Computed values

tetragonal C5 Ge1 Si4 (I-4m2, #119)
functional: DFT-PBEsol
density: 3.826 g/cm³
mean distance to the nearest neighbour: 1.897 Å
lattice constant a: 3.111 Å
lattice constant c: 21.98 Å
mean distance from the Ge site to its 4 nearest neighbours: 1.955 Å

R8 elemental silicon, -2% biaxial strain in the (0001) plane
functional: SCC-DFTB (tight binding)
remark: without LO-TO splitting
top optical phonon: 500 cm⁻¹
observed: unstrained Si (Fd-3m): highest zone-centre phonon = 520 cm⁻¹ (Raman scattering)

orthorhombic Cd1 Hg2 Te5 Zn2 (Imm2, #44)
functional: PET-OMAD-S+D3(BJ) (machine-learned potential)
lowest optical phonon at the zone centre (negative if imaginary): 10.47 cm⁻¹

tetragonal Pt1 Rh1 Ti2 (P4/mmm, #123)
functional: DFT-PBEsol
lowest optical phonon at the zone centre (negative if imaginary): 112.8 cm⁻¹

trigonal zirconium disulphide (P-3m1, #164), at 3 GPa
functional: DFT (LDA)
bulk modulus: 66 GPa
observed: ZrS2 (P-3m1): bulk modulus = 32.7 GPa (powder, synchrotron XRD without pressure medium)

manganese aluminium boride MAB phase, +2.4% uniaxial strain along [100]
functional: DFT-r2SCAN
net moment: 0.85 μB per atom

cubic Ni2 Ru1 Si1 (Fm-3m, #225), on the lattice of RuNi2Ge
functional: PBE+rVV10L
net moment: 0.00 μB per atom

hcp Ag (P63/mmc), -0.5% uniaxial strain along [0001]
functional: PET-OMAD-S (machine-learned potential)
energy relative to the unstrained cell: 0.186 meV/atom
uniaxial stress, positive in tension: -0.667 GPa

tetragonal Hf2 Nb1 O8 Ti1 (P-42m, #111)
functional: CHGNet 0.3.0 (machine-learned potential)
elastic constant C44: 35.56 GPa
Poisson's ratio (Hill average): 0.392
longitudinal speed of sound in a polycrystal: 5.900 km/s
transverse speed of sound in a polycrystal: 2.491 km/s
elastic Debye temperature: 378.0 K

MnFePtNi5 (Pmmm)
functional: DFT-PBEsol
remark: doubtful: it includes the strain energy of another functional's geometry
energy of formation: -0.11 eV per atom

tetragonal Ba2 Fe1 Mn1 O6 (P4/mmm, #123), +3% biaxial strain in the (001) plane
functional: DFT-HSE06
calculated band gap: 0.00 eV

tetragonal O8 P1 V1 Y2 (I-4m2, #119)
functional: B3LYP
calculated smallest direct gap: 4.869 eV

rhombohedral La1 O6 Sc1 Y2 (R3, #146)
functional: DFT (LDA)
volume: 13.8 Å³ per atom

tetragonal Pb1 Se2 Zn1 (P4mm, #99)
functional: MACE-MPA-0 (machine-learned potential)
remark: without LO-TO splitting
top optical phonon: 167 cm⁻¹

tetragonal Cd1 Cu1 S2 (P-4m2, #115)
functional: DFT (LDA)
energy of formation: -0.46 eV per atom

wurtzite cadmium monosulfide (P6_3mc, #186), started as wurtzite
functional: PET-MAD-S 1.6 (machine-learned potential)
energy relative to the P63mc structure: -2.68 meV/atom

24R-carborundum (R3m, #160), at 6 GPa
functional: DFT (LDA)
volume: 10.0 Å³ per atom
observed: SiC (24-layer polytype, R3m) at ambient pressure: volume = 10.37 Å³/atom (diffraction)

Hf1 Se5 Te1 Ti2, two-dimensional structure, on the lattice of HfZr2Se5Te
functional: DFT-PBEsol
mean distance to the nearest neighbour: 2.605 Å
height between the outermost atoms: 3.286 Å
mean distance from the Ti site to its 6 nearest neighbours: 2.615 Å

tetragonal Br3 Mg2 P1 Pb1 (P4/mmm, #123)
functional: DFT (LDA)
lattice constant a: 5.613 Å
lattice constant c: 5.641 Å
density: 4.920 g/cm³
mean distance to the nearest neighbour: 2.806 Å

Ga8NAs4Sb3 (P3m1)
functional: PET-OMat-S (machine-learned potential)
volume: 24.6 Å³ per atom

trigonal Al2 Bi1 La1 O6 (P3m1, #156), at 2.5 GPa
functional: DFT-PBE
lattice constant a: 3.431 Å
lattice constant c: 13.06 Å
density: 6.210 g/cm³
mean distance to the nearest neighbour: 2.027 Å
mean distance from the Al site to its 4 nearest neighbours: 1.936 Å

orthorhombic Ge1 Nb3 Sn1 V3 (Pmm2, #25), -0.8% uniaxial strain along [010]
functional: DFT-PBE
lattice constant a: 5.099 Å
lattice constant b: 5.094 Å
lattice constant c: 5.013 Å
density: 7.942 g/cm³
mean distance to the nearest neighbour: 2.527 Å
shortest distance from Sn to its first shell of neighbours: 2.829 Å

trigonal Ag1 Co1 Cu1 Pd1 (P3m1, #156), +2.4% biaxial strain in the (0001) plane
functional: DFT-PBEsol
remark: doubtful
energy relative to the unstrained cell: 10.28 meV/atom

RuMo2Si6 (P-3m1), at 3 GPa
functional: WC
density of states within about 0.2 eV of the Fermi level: 0.539 states/eV per atom

Cu2ZnGeTe4 (I-4)
functional: DFT-HSE06
calculated band gap: 0.53 eV

rhombohedral Ni1 Ru1 Si4 (R-3m, #166), at 8 GPa
functional: DFT-PBEsol
lattice constant a: 3.801 Å
lattice constant c: 19.24 Å
density: 5.631 g/cm³
mean distance to the nearest neighbour: 2.319 Å
shortest distance from Ni to its first shell of neighbours: 2.291 Å
longest distance from Ni to its first shell of neighbours: 2.330 Å

tetragonal C1 Cr2 N1 Nb2 (P4mm, #99), -4.5% uniaxial strain along [100]
functional: SCAN
density of states within about 0.2 eV of the Fermi level: 0.361 states/eV per atom

trigonal Ni2 Se1 Te1 (P-3m1, #164)
functional: SCAN
remark: doubtful: it includes the strain energy of another functional's geometry
energy of formation: -0.19 eV per atom

orthorhombic Cl2 O2 Ti1 Zn1 (Pmm2, #25)
functional: vdW-DF-cx
energy of formation: -2.16 eV per atom

tetragonal Co6 Fe1 Pt1 (P4/mmm, #123), -1.5% biaxial strain in the (110) plane
functional: DFT-PBEsol
volume: 11.1 Å³ per atom

hexagonal In1 Mn2 Sb1 (P-6m2, #187)
functional: DFT-PBEsol
energy of formation: 0.06 eV per atom

CdSeMoO6, sheet, -1.5% biaxial strain in its plane
functional: rSCAN
ionization potential: 8.95 eV